When TaO in R-3m (at 8 GPa) is calculated with MACE-MPA-0 (machine-learned potential), the V/N is 11.2 Å³/atom. As measured, TaO (Fm-3m) at ambient pressure has a volume of 10.81 Å³/atom (diffraction).
When MoAl2Ba3O9 in #164 is calculated with PET-MAD-S 1.6+D3(BJ) (machine-learned potential), the V/N is 12.2 Å³/atom.
When Hg4ZnSTe4 in #44 is calculated with r2SCAN meta-GGA (remark: without LO-TO splitting), the ω_max(Γ) is 223 cm⁻¹.
We ran HISS on Zr4Si2CN in P-3m1 (on the lattice of Ti4Si2CN) and found that its DOS near E_F (about ±0.2 eV) is 0.239 states/eV per atom.
When AlAs (-3% strain applied along the [110] axis) is calculated with DFT (PBEsol), the V/N is 22.5 Å³/atom. Experimentally, unstrained AlAs (F-43m) has a volume of 22.67 Å³/atom (diffraction).
We ran r2SCAN meta-GGA on Si3GeN4O2 in #1 and found that its average distance from Ge to its 4 nearest neighbors is 1.806 angstrom.
We ran HSE06 hybrid DFT on Cu3Ag2Pt in #187 and found that its calculated bandgap is 0.00 eV.
We ran HSEsol on MgSiPAs in I212121 and found that its calculated minimum direct band gap is 1.813 eV.
We ran DFT (PBEsol) on SrPb2Bi in P4/mmm (-1.6% biaxial strain in the (110) plane) and found that its DOS near E_F (about ±0.2 eV) is 0.569 states/eV per atom, its Fermi velocity averaged over the Fermi surface is 6.173 10⁵ m/s, its ΔE vs. the undeformed cell is 3.757 meV per atom and its average in-plane stress (tensile positive) is -1.246 GPa.
When Mo4N3 in #139 (fixed Nb4N3 cell) is calculated with DFT (PBEsol), the minimum optical phonon frequency ω_min at the Γ point (imaginary modes negative) is -287.4 cm⁻¹.
We ran DFT (PBEsol) on Ga in #63 and found that its DOS near E_F (about ±0.2 eV) is 0.348 states/eV per atom and its Fermi velocity averaged over the Fermi surface is 14.15 10⁵ m/s.
When CuSn in #191 is calculated with HSE06 hybrid DFT, the DOS near E_F (about ±0.2 eV) is 0.333 states/eV per atom.
We ran r2SCAN meta-GGA on BaLiAs in #187 (remark: doubtful: it includes the strain energy of another functional's geometry) and found that its heat of formation is -1.12 eV per atom.
We ran DFT (PBEsol) on In2AlP3 in P-3m1 (-3% biaxial strain in the (0001) plane, other dimensions held) and found that its phonon-induced electrical resistivity parallel to the basal plane at 300 K is 30.99 uOhm cm, its phonon-induced electrical resistivity in the c direction at 300 K is 31.97 uOhm cm, its electron-phonon coupling constant λ is 0.802 and its electron mean free path at 300 K is 4.063 nm.
When Ga2InP2As in #119 is calculated with DFT-LDA, the electron effective mass m* is 0.05 m₀.
When ScLiCl4 in #10 is calculated with TASK (remark: doubtful), the electron effective mass m* is 1.90 m₀.
We ran DFT (PBEsol) on InLaF6 in #148 (remark: doubtful) and found that its crystal density is 3.625 g cm⁻³, its lattice parameter along the a axis is 6.193 angstrom and its c-axis lattice parameter is 15.21 angstrom.
We ran r2SCAN meta-GGA on CsCu2BiCl6 in R-3 (-2% uniaxial strain along [0001]) and found that its ΔE vs. the undeformed cell is 0.242 meV per atom and its σ (uniaxial, tension positive) is -0.101 GPa.
We ran DD-r²SCANH on CuK5O2Te in #123 and found that its calculated bandgap is 3.73 eV.
We ran WC on CuLiV4C2 in #187 (fixed V4AuCuC2 cell) and found that its DOS near E_F (about ±0.2 eV) is 0.813 states/eV per atom.
We ran HISS on α′-InAg3 (+0.5% strain applied along the [111] axis) (remark: doubtful: the k-mesh, or the interpolation on it, may be too coarse) and found that its minimum optical phonon frequency ω_min at the Γ point (imaginary modes negative) is 93.96 cm⁻¹.
We ran HSE06 hybrid DFT on Rh2Ir2Fe in #8 (remark: not the ground state) and found that its V/N is 13.7 Å³/atom.
We ran SevenNet-0 (machine-learned potential) on P2O2Se in #139 and found that its heat of formation is -0.07 eV per atom.
We ran r2SCAN meta-GGA on Cd2ZnC3N6 in #12 and found that its minimum optical phonon frequency ω_min at the Γ point (imaginary modes negative) is 84.98 cm⁻¹, its ⟨ε_∞⟩ is 4.267 and its polarization-averaged long-wavelength refractive index is 2.066.
We ran AM05+U on antiperovskite InCo3N and found that its calculated bandgap is 0.00 eV.
We ran HSE06 hybrid DFT on Co2ZrCa in #123 and found that its calculated bandgap is 0.00 eV.
We ran HISS+SOC on CuPd in #123 (fixed AuCu cell) (remark: without LO-TO splitting) and found that its ω_max(Γ) is 180 cm⁻¹.
We ran TPSS on HgNaCsS2 in #119 and found that its V/N is 29.1 Å³/atom.
When Sn2CaSrO6 in #44 is calculated with TASK, the electron effective mass m* is 0.38 m₀.
When Cd4RbP2Sb in #166 is calculated with MACE-MPA-0 (machine-learned potential), the heat of formation is -0.19 eV per atom.
We ran DFT (PBEsol) on LaAlGe in I41md and found that its minimum optical phonon frequency ω_min at the Γ point (imaginary modes negative) is 71.77 cm⁻¹.
When GaZnNb4C2 in #187 is calculated with SevenNet-0 (machine-learned potential), the heat of formation is -0.48 eV per atom.